First-principles data

formula; space group; method; result; measured
monoclinic Ba3Ag4Zn2; #12; r²SCAN; product of resistivity and electron mean free path along the least favourable axis 23.1 ×10⁻¹⁶ Ω m²; -
MgRh2Sn2; P4/mbm; r²SCAN; "V_zz(Mg) 3.15 ×10²¹ V/m²; asymmetry parameter of the electric field gradient at Mg 0.00; size of the Mg NMR quadrupolar coupling C_Q 15.2 MHz; highest ν_NQR(Mg) 4.55 MHz; V_zz(Rh) -3.73 ×10²¹ V/m²; asymmetry parameter of the electric field gradient at Rh 0.07"; -
rhombohedral Rb2PtNp3O12; #166; r²SCAN; "electron density-of-states effective mass 2.0 m_e; N_c at room temperature 6.9e+19 per cm³; CB1–CB2 separation within the CBM spin channel 0.09 eV; E_CBM(opposite spin) − E_CBM 0.07 eV; hole mass 2.4 m_e; hole density-of-states effective mass 1.8 m_e"; -
rhombohedral silicon arsenide; #166; r2SCAN+rVV10; "hole effective mass in the ab plane 0.84 m_e; effective mass of holes in the c direction 0.14 m_e"; -
monoclinic C5H4Cl2Cu3N3; #11; r2SCAN+rVV10; V/N 12.1 Å3/atom; volume 12.80 Å³/atom (293 K, diffraction)
triclinic C26H34Cl4NOPPd; #1; r2SCAN+rVV10; "distance between the nearest nitrogen and palladium atoms 2.04 Å; distance between the nearest palladium and chlorine atoms 2.30 Å"; -
rhombohedral K2U(BO3)2; #166; r2SCAN+U; magnetization M 0.18 Bohr magnetons per atom; -
hexagonal ordered K2.5Na0.5P; #194; r2SCAN+rVV10; V/N 34.7 Å3/atom; -
tetragonal AgIn3As2S2; #115; r2SCAN+rVV10; "B/G ratio 3.12; longitudinal wave velocity 4.05 km s⁻¹; shear-wave speed c_s 1.92 km s⁻¹; average elastic wave velocity v_m 2.16 km s⁻¹; Θ_D 216 K; κ_min 0.50 W m⁻¹ K⁻¹"; -
tetragonal La2BiNF; #119; r²SCAN; "average atomic basin volume of lanthanum from Bader analysis 21.8 Å³; average atomic basin volume of bismuth from Bader analysis 47.9 Å³; average atomic basin volume of nitrogen from Bader analysis 17.1 Å³; average atomic basin volume of fluorine from Bader analysis 11.5 Å³"; -
monoclinic (H3O)Fe(H5O2)F5·2H2O; #7; r2SCAN+U+rVV10; "m_h* (13° from c) 14 m_e; hole mass 13° off the bc-plane normal 25 m_e"; -
ZrTaSn; I4/mmm; r²SCAN; V/N 21.2 Å3/atom; -
tetragonal MgIr3Ga2; #123; r²SCAN; "size of the Ga NMR quadrupolar coupling C_Q 2.27 MHz; highest ν_NQR(Ga) 1.13 MHz"; -
tetragonal Zr2V6Sb9; #129; r²SCAN; "distance between the nearest vanadium and antimony atoms 2.72 Å; distance between the nearest zirconium and antimony atoms 2.96 Å"; -
tetragonal La2PdPt3As4; #115; r²SCAN; "V_zz(La) -1.96 ×10²¹ V/m²; asymmetry parameter of the electric field gradient at La 0.64; size of the La NMR quadrupolar coupling C_Q 9.77 MHz; highest ν_NQR(La) 2.00 MHz"; -
orthorhombic SrRh2H7; #65; r²SCAN; "real part of the dielectric function at 633 nm 1.4; optical dielectric constant (imaginary part, 633 nm) 6.9"; -